Simulation summary

TaNb2CN2(001) slab (space group Immm), 14.2 Å thick by DFT (PBE) → workfunction 3.36 eV
Mg3Zn3Te5Se (space group P31m) by DFT (PBEsol) → electron effective mass m* 0.11 m_e
Sc2GaAlO6 (space group R3) by DFT (PBE) → unit cell dimension a 5.171 Å, c lattice constant 13.67 Å, D_calc 4.447 g/cm^3, ⟨dNN⟩ 1.954 Å, mean Sc–neighbor distance (6 nearest neighbors) 2.136 Å
RbAuI3(100) slab (space group C2/m), 5.9 Å thick by r2SCAN meta-GGA → theoretical band gap 0.92 eV; vs lab value: bulk RbAuI3 (distorted double perovskite, monoclinic, C2/m): band gap = 1.11 eV (powder absorption spectroscopy)
D0a TaNi3 by EAM (force field) → volume per atom 11.9 Å3/atom; vs lab value: volume = 12.22 Å³/atom (diffraction)
beta-GaS by r2SCAN+D3(BJ) → electron effective mass m* 0.56 m_e
WMo(010) slab (space group Cmme), 4.4 Å thick by PET-OMAD-S (machine-learned potential) → surface energy σ 3.11 J m-2
OsSe2 (space group Pa-3), S_Se defect, 1 out of 16 by DFT (PBE) (remark: doubtful) → electronic DOS in a window of about ±0.4 eV centered on the Fermi energy 0.099 states/eV per atom
WC(001) slab (space group Cmcm), 7.4 Å thick by DFT (PBEsol) → surface energy σ 3.72 J m-2; vs lab value: WC (P-6m2): mean surface energy = 2.8 J/m²
TiTaAl2(110) slab (space group Pmmm), 6.9 Å thick by DFT (PBEsol) → electronic DOS in a window of about ±0.2 eV centered on the Fermi energy 1.053 states/eV per atom
HfSSe (space group R3m) by PBE+D3(BJ) → volume per atom 22.7 Å3/atom
RuCo3Al4 (space group P4/mmm), (110) surface, 4.1 Å film by DFT (PBEsol) → ⟨dNN⟩ 2.448 Å, film thickness measured between the outermost atomic centers 2.249 Å, shortest interatomic distance 2.433 Å
wurtzite MgSe, neutral Vac_Se defect, simulation box of 36 atoms by DFT (PBEsol) → theoretical largest gap near EF 1.814 eV, theoretical ε(lowest unoccupied) − ε(highest occupied) 1.814 eV; vs lab value: undoped MgSe (zincblende, F-43m): band gap = 4.0 eV
monoclinic AlNbO4 (space group C2/m), (100) surface, 17.5 Å film by DFT (PBE) → ⟨dNN⟩ 1.873 Å, film thickness measured between the outermost atomic centers 16.11 Å, shortest interatomic distance 1.785 Å
Ta3NbP4 (space group C2) by r2SCAN+rVV10 → theoretical band gap 0.00 eV
Si2GeN4 (space group P21/m) by DFT-LDA → theoretical band gap 3.79 eV
Cs2SiAsP (space group Ima2) by MACE-MPA-0 (machine-learned potential) → formation enthalpy -0.48 eV per atom
Mg8O7N (space group P4/mmm), distant pair by r2SCAN meta-GGA → total magnetic moment per cell 2 μB, maximum local spin moment 0.514 μB, pair interaction energy E_int (negative values indicate attraction) -0.406 eV
orthorhombic CuTe, two-dimensional structure, number of layers: 4 by DFT-LDA → cleavage energy Ecl 0.21 J m-2
beta-GaN(110) slab, 6.4 Å thick by WC → conduction band minimum below the vacuum level 4.29 eV; vs lab value: GaN (P63mc): electron affinity = 4.11 eV
D019 WCo3 (space group P63/mmc), vanadium at the tungsten position, 1 out of 6 by DFT (PBE) → unit cell dimension a 5.091 Å, c lattice constant 4.085 Å, mean distance between the dopant and its 12 nearest neighbours 2.528 Å, change in average atomic volume -0.828 %
WMo2Si6, (001) surface slab, ~10 Å thick ({100} of the parent tetragonal lattice), outermost Mo replaced by Ti by DFT (PBE) → workfunction 4.34 eV
HfZrN2 (space group P-6m2), Se_N defect, with 12.5% selenium by DFT-LDA → electronic DOS in a window of about ±0.4 eV centered on the Fermi energy 0.286 states/eV per atom
TlBiF4 (space group P21), neutral Tl_Bi defect, vs. pure elements, 24 atoms/cell by rSCAN (remark: doubtful: it includes the strain energy of another functional's geometry) → defect formation enthalpy ΔHf 2.28 eV
ScGe2SbS5 (space group P3m1) by rev-vdW-DF2 → hole effective mass (harmonic mean over directions) 1.258 m_e
HfTa4C5 (space group C2/m) by r2SCAN meta-GGA (remark: doubtful: it includes the strain energy of another functional's geometry) → formation enthalpy -0.84 eV per atom
PtPBr (space group P3m1), sheet, 2 layers by DFT-LDA (remark: doubtful) → conduction band minimum below the vacuum level 4.80 eV
HfS2, two-dimensional structure by HSE06 hybrid DFT → conduction band minimum below the vacuum level 4.91 eV
Fe(001) slab (space group Fm-3m), 5.1 Å thick by DFT (PBEsol) (remark: doubtful) → surface energy σ 3.91 J m-2; vs lab value: Fe (δ, Im-3m): mean surface energy = 2.08 J/m² (at the melting point)
theta-Al2O3 by PW91 → volume per atom 9.7 Å3/atom; vs lab value: volume = 9.37 Å³/atom (diffraction)
K2TaNbO6 (space group Fm-3m) by PW91 → theoretical band gap 1.87 eV; vs lab value: KTa0.5Nb0.5O3 (alloy): band gap = 3.6 eV
TiPdAlAs (space group Pmn21), (100) surface, 5.4 Å film by DFT (PBE) → ⟨dNN⟩ 2.463 Å, film thickness measured between the outermost atomic centers 4.410 Å, shortest interatomic distance 2.404 Å